Computed values

Sn₄GeTe₄Se (R3m, rhombohedral); HSE06+D3; computed band gap 0.27 eV
Tl₄AuRb (Pmma, orthorhombic); DFT (r2SCAN); computed band gap 0.00 eV
CrNiP (Pnma); DFT (r2SCAN); computed band gap 0.00 eV
CaCoIn5 (P4/mmm); DFT (r2SCAN); computed band gap 0.00 eV
tristrontium aluminate (I4/mmm, tetragonal); hybrid DFT (HSE06); computed band gap 3.68 eV [experimental value: Sr3Al2O6 (Pa-3): band gap = 6.3 eV]
Hf₃GeO₈ (I4̄2m, tetragonal); r2SCANh; computed band gap 6.13 eV
cuprite copper(I) oxide; hybrid DFT (HSE06); computed band gap 2.03 eV [experimental value: band gap = 2.17 eV (cuprite)]
Cu3PS4 (Pmn21); HSE06 with spin-orbit coupling; computed band gap 2.25 eV
NaGaS₂O₈ (C2/m, monoclinic); r2SCAN+rVV10; computed band gap 5.36 eV
Cu₂SiSe₃ (Cc, monoclinic); r2SCAN+rVV10; computed band gap 0.72 eV
lithium tetracyanoborate (P4̄3m, cubic); DFT (r2SCAN); computed band gap 6.87 eV
Al₂SbP (I4̄2d, tetragonal); hybrid DFT (HSE06); computed band gap 1.81 eV
BeSO4 (I-4); hybrid DFT (HSE06); computed band gap 9.14 eV
zirconium nitride fluoride (P2₁/c, monoclinic); hybrid DFT (HSE06); computed band gap 3.29 eV
SrRbBr₃ (Cmcm, orthorhombic); hybrid DFT (HSE06); computed band gap 5.67 eV
SrAl2O4 (P21); evGW0; computed band gap 7.67 eV [experimental value: band gap = 6.5 eV]
ZrMoO5 (C2/c); DD-RSH-CAM with spin-orbit coupling; computed band gap 5.29 eV
Al₂InSb₃ (Cc, monoclinic); hybrid DFT (HSE06); computed band gap 1.62 eV
Ga₉Mg₂Na₃ (Immm, orthorhombic); hybrid DFT (HSE06); computed band gap 0.00 eV
Y₂SeS₂ (Pnma, orthorhombic); DFT (r2SCAN); computed band gap 1.03 eV
AlSr₃Sb₃ (Cmce, orthorhombic); hybrid DFT (HSE06); computed band gap 1.05 eV [experimental value: band gap = 0.7 eV]
spinel Al₂HgS₄; DFT (r2SCAN); computed band gap 1.75 eV
copper germanate (P2₁/c, monoclinic); r2SCAN+U; computed band gap 1.92 eV [experimental value: CuGeO3 (orthorhombic chain germanate, Pmma): band gap = 3.5 eV (optical absorption)]
Ba₂H₃I (P3̄m1, trigonal); hybrid DFT (HSE06); computed band gap 3.15 eV